Computed values

## GaSc3N4 [Cm, No. 8]
PBE results
mean distance from the Sc site to its 4 nearest neighbours: 2.144 Å

## Ba2ZrPbO6 [Fm-3m, No. 225]
PBE+rVV10L results
remark: doubtful
hole mass (harmonic mean over directions): 1.239 m_e

## CoNiSi4 [R-3m, No. 166]
r2SCAN results
density of states within about 0.4 eV of the Fermi level: 0.166 states/eV per atom

## SrCaZr2O6 [Imm2, No. 44]
LDA results
electron effective mass: 0.70 m_e

## B1 sodium iodide
r2SCAN results
remark: doubtful: differences from other cells or methods may come from unequal k-meshes, smearings or other settings; without LO-TO splitting
highest zone-center phonon: 117 cm-1
lab value: NaI (Fm-3m): highest zone-centre phonon = 115 cm⁻¹ (film, far-infrared transmission)

## Pb2HgSTe2 [P3m1, No. 156]
PET-MAD-S 1.6 (machine-learned potential) results
volume: 39.4 Å³/atom

## Zr2GeSiO8 [I-4, No. 82], ε_[100] = +0.8%, uniaxial
PET-OMat-S (machine-learned potential) results
energy relative to the unstrained cell: 0.554 meV/atom
uniaxial stress, positive in tension: 2.174 GPa

## Li2VNbO6 [Fm-3m]
rSCAN results
remark: doubtful
hole mass (harmonic mean over directions): 1.619 m_e

## BeZn2S2Se [P3m1, No. 156]
MACE-MPA-0 (machine-learned potential) results
volume: 19.4 Å³/atom

## CdZnSeTe [P3m1, No. 156]
PBE+D3 results
remark: without LO-TO splitting
highest zone-center phonon: 220 cm-1

## α-GaPO4 [P3121], +3% shear strain between [1-100] and [0001]
PBEsol results
energy relative to the unstrained cell: 1.260 meV/atom
shear stress: 1.074 GPa

## InAl2GaS6 [R3, No. 146], under biaxial strain of +1.2% in the (11-20) plane
LDA results
strain normal to the (11-20) plane: -0.965 %